DFT results

Q: What does G0W0 from r2SCAN, before the exciton give for monoclinic lithium metaphosphate (C2/c, #15)?
A: The theoretical G₀W₀ quasiparticle gap (excitonic effects neglected) is 9.99 eV.

Task: estimate the r2SCAN+rVV10 result for trigonal La6Sn3I2Cl4 (P-3m1, #164).
Answer: cell volume per atom 33.8 Å³/atom

Q: What does r2SCAN+rVV10 give for Cs2SrSnI6 (Fm-3m)?
A: The cell volume per atom is 49.5 Å³/atom.

Q: What does r2SCAN+rVV10 give for lanthanum orthoferrite (LaFeO3)?
A: The maximum atomic magnetic moment μ_max is 3.79 Bohr magnetons, the volume magnetization μ0M is 0.00 T and the energy gain of the FM state over the most stable alternative spin configuration is -320 meV per magnetic atom.
In experiments on it, the ordered moment is 4.6 μB (orthorhombic perovskite, for Fe) and the saturation magnetisation is 0.008294 T (weak ferromagnetism of canted antiferromagnet).

Q: What does r2SCAN+rVV10 give for tetragonal RuMoBr6 (P42/m, #84)?
A: The ΔEf is -0.57 eV/atom.

Q: What does HSEsol give for orthorhombic K2NaAlAs2 (Ibam, #72)?
A: The theoretical lowest direct bandgap is 2.10 eV, the volumetric mass density is 2.90 g/cm3 and the energy relative to competing phases is -59 meV atom⁻¹.
In experiments on K2NaAlAs2 (Ibam), the density is 2.85 g/cm³ (orthorhombic, X-ray density).

Q: What does DFT (r2SCAN) give for triclinic KV3Te3 (P-1, #2)?
A: The cell volume per atom is 26.9 Å³/atom.

Task: estimate the r2SCAN+rVV10 result for triclinic Ag3Au5S4 (P-1, #2).
Answer: energy relative to competing phases 9 meV atom⁻¹

Q: What does DFT (r2SCAN) give for half-Heusler ZrCoBi?
A: The volumetric mass density is 10.09 g/cm3, the energy relative to competing phases is -94 meV atom⁻¹ and the energy of cohesion is 4.65 eV/atom.

Q: What does hybrid DFT (HSE06) give for rhombohedral Ag2ScInS4 (R-3m, #166)?
A: The theoretical lowest direct bandgap is 1.68 eV.

Task: estimate the DFT (LDA) result for tetragonal cesium perbromate (I41/amd, #141) (compare: mixture).
Answer: volume V calculated within the local density approximation (LDA) 18.18 Å³/atom and E_form calculated within the LDA -0.635 eV/atom
Experiment gives it a volume of 20.42 Å³/atom (diffraction).

Q: What does DFT (r2SCAN) give for cubic holmium monosulfide (Fm-3m, #225)?
A: The shear modulus μ is 50 GPa and the Young's modulus (Y) is 130 GPa.

Q: What does DFT (r2SCAN) give for orthorhombic sodium silanide (Pnma, #62)?
A: The volumetric mass density is 1.47 g/cm3 and the energy of cohesion is 2.64 eV/atom.

Q: What does HSEsol give for CsAgCl2 (Cmcm)?
A: The theoretical VBM–CBM gap is 3.65 eV.
Measurements on it find an optical gap of 4.38 eV (powder, indirect, microcrystals grown with NaCl additive (Na/Ag = 0.5), Tauc plot).

Q: What does DFT (r2SCAN) give for tetragonal Co3Ni2Be4B (P4/mmm, #123)?
A: The cell volume per atom is 8.3 Å³/atom.

Task: estimate the DFT (r2SCAN) result for monoclinic Co3CrO5(OH)3 (Pm, #6).
Answer: magnetization M 0.00 μB/atom

Task: estimate the DFT (r2SCAN) result for orthorhombic Nb2FeB2 (Pbam, #55).
Answer: maximum atomic magnetic moment μ_max 2.39 Bohr magnetons, volume magnetization μ0M 0.00 T, abs(P(EF)) 0.0 % and energy gain of the FM state over the most stable alternative spin configuration -32.9 meV per magnetic atom

Q: What does DFT (r2SCAN) give for rhombohedral TcC4N3 (R-3c, #167)?
A: The cell volume per atom is 10.3 Å³/atom.

Task: estimate the DFT (r2SCAN) result for Cs2PbMnCl6 (Fm-3m).
Answer: ΔEf -1.87 eV/atom

Task: estimate the r2SCAN+D4 result for Cd3Te2Cl2 (I213).
Answer: magnetization M 0.00 μB/atom

Task: estimate the DFT (r2SCAN) result for tetragonal HgTl2Te (I4/mcm, #140) (nonmagnetic calculation).
Answer: cell volume per atom 33.2 Å³/atom

Q: What does DFT (r2SCAN) give for tetragonal ScMnSb (P4/nmm, #129)?
A: The theoretical VBM–CBM gap is 0.00 eV.

Task: estimate the r2SCAN0 result for cubic Cs2LiYF6 (Fm-3m, #225).
Answer: cell volume per atom 16.8 Å³/atom

Q: What does the RPA on formation and cohesion (on PBEsol's orbitals) give for tetragonal BaSrBi (I4/mmm, #139)?
A: The ΔEf^RPA is -0.95 eV/atom and the E_coh (RPA) is 2.87 eV/atom.

Q: What does r2SCAN+rVV10 give for BaInS2Br (C2221)?
A: The cell volume per atom is 31.1 Å³/atom.

Task: estimate the DFT-PBE result for hexagonal NaBeAs (P63/mmc, #194).
Answer: magnetization M 0.00 μB/atom

Q: What does DFT-PBEsol give for O'3-sodium manganese dioxide?
A: The volumetric mass density is 4.28 g/cm3.
As measured, NaMnO2 (β, Pmmn) has a density of 4.2 g/cm³.

Q: What does r2SCAN+U give for orthorhombic CoFe5O8 (P2221, #17)?
A: The volumetric mass density is 5.19 g/cm3 and the energy relative to competing phases is -4 meV atom⁻¹.

Task: estimate the DFT (r2SCAN) result for tetragonal Li2AuF5 (I4/mcm, #140).
Answer: magnetization M 0.00 μB/atom

Q: What does DFT (r2SCAN) give for NbNiIr (Ama2)?
A: The ΔEf is -0.37 eV/atom.

Task: estimate the DFT (r2SCAN) result for tetragonal HfFe2Si2 (I4/mmm, #139).
Answer: cell volume per atom 14.0 Å³/atom

Task: estimate the DFT (r2SCAN) result for cubic NaCd3 (Fm-3m, #225).
Answer: cell volume per atom 22.1 Å³/atom